Simulation summary

| compound | space group | functional | result | measured |
|---|---|---|---|---|
| orthorhombic Rh<sub>2</sub>PtZn<sub>8</sub> | No. 71 | DFT-r2SCAN | 4d-projected electron count per Rh site in the occupied bands 8.9; mean energy of the filled rhodium 4d states measured from the Fermi level -2.37 eV; 5d-projected electron count per Pt site in the occupied bands 9.4; mean energy of the filled platinum 5d states measured from the Fermi level -3.75 eV; 3d-projected electron count per Zn site in the occupied bands 10; mean energy of the filled zinc 3d states measured from the Fermi level -7.52 eV | - |
| Au2Zn8In | C2/m | DFT-r2SCAN | CIE 1976 lightness 90; CIELAB a* 0.00; CIELAB yellow-blue coordinate b* -1; C*<sub>ab</sub> 1 | - |
| YbBe13 | Fm-3c | DFT-r2SCAN | unscreened free-carrier plasma energy ħω_p 2.83 eV; ħω of the lowest plasmon 17.82 eV; localised surface plasmon Q factor (−ε<sub>1</sub>/ε<sub>2</sub>) for 633 nm light 0.05; opaque-surface solar absorptance α<sub>sol</sub> 44 %; daylight transmittance of a 10 nm film 25 %; mean imaginary dielectric constant ε₂ due to interband transitions at wavelengths of 800 to 2500 nm 34 | - |
| tetragonal CaYAlO<sub>4</sub> | No. 107 | DFT-HSE06 | computed smallest valence-to-conduction band separation at the same k-point 5.75 eV; computed fundamental gap including spin–orbit effects 5.14 eV | - |
| orthorhombic Y<sub>6</sub>In<sub>5</sub>Ga | No. 65 | DFT-r2SCAN | 4s-projected electron count per Ga site in the occupied bands 1.2; mean energy of the filled gallium 4s states measured from the Fermi level -6.41 eV; 4p-projected electron count per Ga site in the occupied bands 2.2; mean energy of the filled gallium 4p states measured from the Fermi level -2.12 eV | - |
| tetragonal PrTiGe | No. 129 | DFT-r2SCAN | maximum atomic-sphere spin moment excluding 4f moments 0.86 Bohr magnetons | - |
| YPt2Au | P4/mmm | DFT-r2SCAN | C11 220 GPa; C12 146 GPa; C13 126 GPa; C33 248 GPa; C44 50.1 GPa; C66 80.2 GPa | - |
| monoclinic Rb<sub>2</sub>ScU<sub>2</sub>S<sub>6</sub> | No. 12 | DFT-HSE06 | computed smallest valence-to-conduction band separation at the same k-point 0.71 eV | - |
| cubic TiMn<sub>4</sub>Sn | No. 216 | DFT-r2SCAN | logarithmic volume derivative of the magnetic moment 2.25; inverse volume compressibility 52.9 GPa | - |
| orthorhombic La<sub>4</sub>PtTe<sub>3</sub> | No. 65 | r²SCAN+rVV10 | C11 90.8 GPa; C12 24.5 GPa; C13 61.6 GPa; C22 120 GPa; C23 22.6 GPa; C33 99.5 GPa | - |
| tetragonal Sr<sub>2</sub>IBrF<sub>2</sub> | No. 99 | r²SCAN shifted to the HSE06 gap with spin–orbit coupling | long-wavelength refractive index 1.82; electronic contribution to the dielectric constant 3.32; real refractive index (589 nm) 1.86; birefringence in the long-wavelength limit 0.037; Δn at 589 nm 0.040; ν<sub>d</sub> 36 | - |
| tetragonal scheelite BiVO<sub>4</sub> | - | DFT-r2SCAN | magnitude of the V quadrupole coupling constant 5.32 MHz; highest pure quadrupole resonance frequency of vanadium 1.14 MHz; V<sub>zz</sub> at the O nucleus -4.00 ×10²¹ V/m²; asymmetry parameter of the electric field gradient at O 0.45; magnitude of the O quadrupole coupling constant 2.48 MHz; highest pure quadrupole resonance frequency of oxygen 0.716 MHz | BiVO4 (C2/c): quadrupole coupling 4.97 MHz (for V, for ⁵¹V, by solid-state nuclear magnetic resonance, on a polycrystal) |
| MgZr5N6 | C2/m | DFT-r2SCAN | Zr 4d PDOS at E<sub>F</sub> (states/eV/Zr atom) 0.48; N 2p PDOS at E<sub>F</sub> (states/eV/N atom) 0.10 | - |
| TaCoRuIr | Pmmm | DFT-r2SCAN | mean Ta Bader volume 11.9 Å3; mean Co Bader volume 11.1 Å3; mean Ru Bader volume 15.1 Å3; mean Ir Bader volume 17.7 Å3 | - |
| triclinic C<sub>14</sub>H<sub>13</sub>F<sub>3</sub>O<sub>5</sub> | No. 2 | r²SCAN+rVV10 | energy spacing of the two uppermost valence bands 0.18 eV | - |
| YNiIn6 | P4/mmm | DFT-r2SCAN | d<sub>NN</sub>(Ni–In) 2.68 Å; shortest In–In distance 2.74 Å; d<sub>NN</sub>(Y–In) 3.40 Å | - |
| monoclinic KBi(NO<sub>3</sub>)Cl<sub>3</sub> | No. 14 | DFT-r2SCAN | energy spacing of the two uppermost valence bands 0.00 eV | - |
| monoclinic Ca<sub>8</sub>RhAg<sub>2</sub> | No. 12 | DFT-r2SCAN | CIE 1976 lightness 82; CIELAB a* -3; CIELAB yellow-blue coordinate b* 5; C*<sub>ab</sub> 5 | - |
| orthorhombic YAuZn<sub>3</sub> | No. 63 | DFT-r2SCAN | real part ε<sub>1</sub> of the complex permittivity for 633 nm light -13; imaginary part of the dielectric constant at a wavelength of 633 nm 8.4 | - |
| orthorhombic RbSr<sub>2</sub>PuO<sub>5</sub> | No. 71 | r²SCAN+U | magnitude of the Pu spin magnetic moment with spin-orbit coupling 2.57 Bohr magnetons | - |
| monoclinic Sr<sub>2</sub>Ag<sub>2</sub>In | No. 15 | DFT-r2SCAN | V<sub>zz</sub> at the Sr nucleus 2.55 ×10²¹ V/m²; asymmetry parameter of the electric field gradient at Sr 0.52; magnitude of the Sr quadrupole coupling constant 18.8 MHz; highest pure quadrupole resonance frequency of strontium 3.07 MHz; V<sub>zz</sub> at the Ag nucleus 12.9 ×10²¹ V/m²; asymmetry parameter of the electric field gradient at Ag 0.18 | - |
| trigonal Ta<sub>2</sub>WSe<sub>2</sub>S<sub>4</sub> | No. 156 | r²SCAN+rVV10 | d<sub>NN</sub>(Ta–S) 2.47 Å; d<sub>NN</sub>(W–Se) 2.53 Å | - |
| ScCdSn | Cmmm | DFT-r2SCAN | plasma frequency ω<sub>p</sub> 4.09 eV; rms band velocity at the Fermi level 5.69 ×10⁵ m/s; ρλ 18.0 ×10⁻¹⁶ Ω m²; minimum plasma frequency 3.77 eV; maximum plasma frequency 4.57 eV; product of resistivity and electron mean free path along the most favourable axis 14.1 ×10⁻¹⁶ Ω m² | - |
| ReTlLiBr6 | P-31c | r²SCAN+rVV10 | magnitude of the Re spin magnetic moment with spin-orbit coupling 1.90 Bohr magnetons | - |
| triclinic C<sub>20</sub>H<sub>34</sub>N<sub>2</sub>NiO<sub>4</sub>P<sub>2</sub>S<sub>4</sub> | No. 2 | r²SCAN+rVV10 shifted to the HSE06 gap | n at 589 nm along the indicatrix axis 48° from the crystallographic c axis 1.70; refractive index at 589 nm in a direction 39° from the b axis 1.79; n(589 nm) at 48° from the a axis 1.83 | - |
| triclinic La<sub>2</sub>MnFeO<sub>6</sub> | No. 2 | r²SCAN+U | C24 -1.0 GPa; C25 -2.6 GPa; C26 -15.8 GPa; C34 -6.1 GPa; C35 -2.1 GPa; C36 -12.0 GPa | - |
| tetragonal SrRhAs | No. 109 | DFT-r2SCAN | Im ε<sub>inter</sub> at ħω = 3 eV 6.1; Im ε<sub>inter</sub> at ħω = 5 eV 4.7 | - |
| orthorhombic C<sub>2</sub>H<sub>6</sub>ClN<sub>5</sub> | No. 19 | r²SCAN with spin–orbit coupling | VB spin splitting 31 meV; conduction band spin-splitting energy 0.00 meV | - |
| tetragonal BaAuZn<sub>2</sub>Ge | No. 107 | DFT-r2SCAN | C11 117 GPa; C12 26.1 GPa; C13 51.0 GPa; C33 86.7 GPa; C44 37.9 GPa; C66 22.2 GPa | - |
| rhombohedral Sc<sub>8</sub>C<sub>3</sub>O<sub>4</sub>N | No. 166 | DFT-r2SCAN | real part ε<sub>1</sub> of the complex permittivity for 633 nm light 7.8; imaginary part of the dielectric constant at a wavelength of 633 nm 3.2 | - |
| SrBi2SnS6 | R3 | r²SCAN+rVV10 | CBM effective mass 1.50 mₑ | - |
| Mg2RhIrO8 | Cmmm | DFT-r2SCAN | Im ε<sub>inter</sub> at ħω = 3 eV 3.3; Im ε<sub>inter</sub> at ħω = 5 eV 3.9 | - |